- hafnium tantalum niobium nitride (HfTaNbN3) in #44: PET-OMat-S (machine-learned potential) energy of formation -1.26 eV/atom
- titanium orthosilicate (TiSiO4) in #65: LDA (remark: without LO-TO splitting) top optical phonon 870 cm-1
- EuAgSbS3 in #14: PBE+U lattice constant a 6.027 Å, lattice constant b 12.62 Å, lattice constant c 8.028 Å, β of the conventional cell 91.40 °
- GaBP2 in P-6m2: r2SCAN+rVV10 energy of formation 0.40 eV/atom
- manganese ruthenium arsenide (MnRuAs) in #189, -2% biaxial strain in the (0001) plane: PBE lattice constant a 6.391 Å, lattice constant c 3.695 Å, density 8.803 g/cm³, mean distance to the nearest neighbour 2.487 Å, shortest distance from Ru to its first shell of neighbours 2.413 Å, longest distance from Ru to its first shell of neighbours 2.471 Å; vs measured: unstrained MnRuAs (P-62m): a = 6.518, c = 3.619 Å
- scandium indium gallium oxide (Sc2InGaO6) in #146: HSE06 calculated band gap 4.88 eV
- potassium lanthanum zirconium oxide (KLaZr2O6) in #123: r2SCAN (remark: doubtful) hole mass (harmonic mean over directions) 1.605 m_e
- α-PbO2-type silicon dioxide: HSE06 calculated band gap 7.84 eV; vs measured: SiO2 (amorphous, fused silica): band gap = 8.9 eV
- Ta-Pt-Al compound Ta6PtAl in #115: PET-OMat-S (machine-learned potential) (remark: without LO-TO splitting) top optical phonon 289 cm-1
- yttrium indium nitride (YInN2) in #166: WC mean electron mass 0.17 m_e
- Ca-Zn-Cu compound CaZn2Cu3 in #65: SevenNet-0 (machine-learned potential) volume 16.1 Å³/atom
- ordered Zr0.5Ti0.5Si in #65: PBEsol density of states within about 0.2 eV of the Fermi level 0.557 states/eV per atom
- defect chalcopyrite CdGa2Se4 in I-4, -1% biaxial strain in the (001) plane: HSE06@PBE calculated band gap 2.26 eV; vs measured: unstrained CdGa2Se4 (defect chalcopyrite, I-4): band gap = 2.43 eV (298 K)
- PbSiBi2 in #160, on the lattice of PbGeBi2: LDA mean distance to the nearest neighbour 2.980 Å, mean distance from the Si site to its 6 nearest neighbours 2.924 Å
- ordered Ga0.75Al0.25N in #6, Pm order with 33% unlike pairs: SevenNet-0 (machine-learned potential) energy relative to the Pm order with 38% unlike pairs 0.766 meV/atom
- indium copper oxide (InCuO) in #67: WC (remark: doubtful: it includes the strain energy of another functional's geometry) energy of formation -0.45 eV/atom
- scandium lutetium aluminum oxide (Sc2LuAlO6) in #187: r2SCAN calculated band gap 4.01 eV
- Pb3F5I in #36, at 1.5 GPa: PBEsol longest distance from Pb to its first shell of neighbours 2.976 Å, change in volume -3.887 %
- KTlCl2 in P-3m1, on the lattice of KTlBr2: RPBE shear modulus (Hill average) 4.17 GPa, Young's modulus (Hill average) 10.70 GPa, elastic constant C11 15.17 GPa, elastic constant C12 5.83 GPa, elastic constant C13 2.42 GPa
- Ta2NbWRu4 in P4mm, at 2 GPa: PBEsol volume 15.2 Å³/atom
- cubic perovskite cesium cadmium fluoride in #221, +2% biaxial strain in the (001) plane, other dimensions held: PBEsol mean electron mass 0.40 m_e
- Mo-Mn-Ir compound MoMn5Ir2 in #38, +0.8% biaxial strain in the (010) plane: PBEsol density of states within about 0.2 eV of the Fermi level 1.129 states/eV per atom, energy relative to the unstrained cell 2.712 meV/atom, mean in-plane stress, positive in tension 4.747 GPa
- Ti4Nb4Si5Ge3 in Pm, +1.5% uniaxial strain along [100]: PBEsol lattice constant a 8.936 Å, lattice constant b 3.528 Å, lattice constant c 8.811 Å, density 6.215 g/cm³, mean distance to the nearest neighbour 2.577 Å, shortest distance from Ge to its first shell of neighbours 2.543 Å
- hafnium niobium nitride (HfNb2N3) in #164: AM05 density of states within about 0.2 eV of the Fermi level 0.403 states/eV per atom